Computed values

Formula; Space group; System; Theory; Remark; Result; experiment
C6H6F8O6; C2/c; at 2 GPa; LDA; -; calculated minimum direct energy gap 4.677 eV; -
strontium tin oxide; R-3; -; WC; -; cell volume per atom 15.0 Å³/atom; SrSnO3 (Pnma): volume 13.07 Å³/atom (diffraction)
Ca2O10P2U; C2/m; -; revTPSS; -; calculated minimum direct energy gap 2.063 eV; -
zirconium dodecaboride; Fm-3m; +1% biaxial strain in the (001) plane; OFR2; -; cell volume per atom 7.9 Å³/atom; unstrained ZrB12 (Fm-3m): volume 7.81 Å³/atom (140 K, diffraction)
V2W5; I4/mmm; -; PET-OMat-S (machine-learned potential); -; "elastic stiffness c44 79.48 GPa; Poisson's ratio (Voigt–Reuss–Hill average) 0.331; polycrystalline longitudinal elastic wave velocity v_l 4.986 km/s; transverse sound velocity v_t of the polycrystalline aggregate 2.506 km/s; Debye temperature from elastic constants 336.1 K"; -
C8H9NTe; P-1; -; r2SCAN+rVV10; doubtful; hole effective mass (harmonic mean over directions) 4.507 m0; -
As3PSi4Ta2V2; I4mm; -; PBEsol+DMFT; -; "largest long-lived d-shell local moment in the paramagnetic state 0.097 μ_B; largest instantaneous d-shell magnetic moment 1.794 μ_B; quasiparticle mass renormalisation 1.103"; -
CaGeHfO7Si; P1; -; HSE06; -; cell volume per atom 12.8 Å³/atom; -
Cu2Pt4S3Se3; P3m1; -; MACE-MPA-0 (machine-learned potential); -; "elastic stiffness c11 140.6 GPa; elastic stiffness c12 69.70 GPa; elastic stiffness c13 57.70 GPa; elastic stiffness c33 78.43 GPa; elastic stiffness c44 -39.52 GPa"; -
Au2Si2U; P4/nmm; -; HSE06; not the ground state; ΔH_f -0.47 eV atom⁻¹; -
silver gallium diselenide; P3m1; -; SCAN; doubtful: it includes the strain energy of another functional's geometry; ΔH_f -0.32 eV atom⁻¹; AgGaSe2 (I-42d): formation enthalpy -239.4 kJ/mol (298 K, EMF)
Cu5Ta; P4/mmm; -; PBEsol; doubtful: two programs disagree under PBEsol; n(193 nm) 1.373; -